Calculated properties

formula  space group  experiment  method  remark  result
orthorhombic Ti₆MoIr  Pmmn, orthorhombic  -  r2SCAN  -  V/N 16 A^3/atom
hexagonal Mn₃Cu₃As₂N  P-62m, hexagonal  -  r2SCAN  -  ΔEf 0.0 eV atom⁻¹
baryte (BaSO₄)  -  -  G0W0 from r2SCAN, before the exciton  -  calculated Eg (G0W0, no excitonic correction) 9.58 eV
hexagonal U₃Ir₃Zn₃H₂  P-62m, hexagonal  -  r2SCAN  the magnetic order is undecided  largest local moment 1.77 Bohr magnetons; net magnetization 0.00 T; magnitude of the spin polarization at the Fermi level 0.0 %; magnetic energy difference ΔE = E_other − EFM (lowest-energy other order) -0.3 meV per magnetic atom
monoclinic Sb₂O₅  C2/c, monoclinic  -  r2SCAN  -  electronic contribution to the dielectric constant from r2SCAN 4.44
orthorhombic CsCd₂AlTe₄  C222₁, orthorhombic  -  r2SCAN  -  V/N 36 A^3/atom
orthorhombic Na₂CoO₃  Fddd, orthorhombic  -  r2SCAN+U  -  largest local moment 1.05 Bohr magnetons; net magnetization 0.00 T; magnetic energy difference ΔE = E_other − EFM (lowest-energy other order) -15 meV per magnetic atom
orthorhombic KNaB₂O₄  Pmn2₁, orthorhombic  -  r2SCAN  -  electronic contribution to the dielectric constant from r2SCAN 2.21
tetragonal K₂TiAt₆  P4/mnc, tetragonal  -  r2SCAN+rVV10  -  ΔEf -1.0 eV atom⁻¹
tetragonal NaCuMnS₂  P4/nmm, tetragonal  -  r2SCAN  -  calculated band-gap energy 0.0 eV
tetragonal AcPtAl  P4/nmm, tetragonal  -  r2SCAN  -  density ρ 10.33 g/cm³; decomposition energy (negative if stable) 85 meV atom⁻¹; E_coh 5.29 eV atom⁻¹; Fermi-level density of states 0.59 per eV per atom
MgMoO3(SeO3)  P213  -  r2SCAN+U  -  decomposition energy (negative if stable) 21 meV atom⁻¹
MgNi3O6  R3  -  r2SCAN  -  V/N 9 A^3/atom
monoclinic Na₄FeO₄  C2/c, monoclinic  Na4FeO4 (P-1): volume = 13.48 Å³/atom (diffraction)  r2SCANh  -  V/N 14 A^3/atom
GdMg2Cu3  P4/mmm  -  r2SCAN  -  modulus of elasticity in shear 31 GPa; tensile modulus 81 GPa
trigonal La₂PdTe₃  P3m1, trigonal  -  PBE  -  density ρ 5.71 g/cm³; decomposition energy (negative if stable) 55 meV atom⁻¹; E_coh 4.54 eV atom⁻¹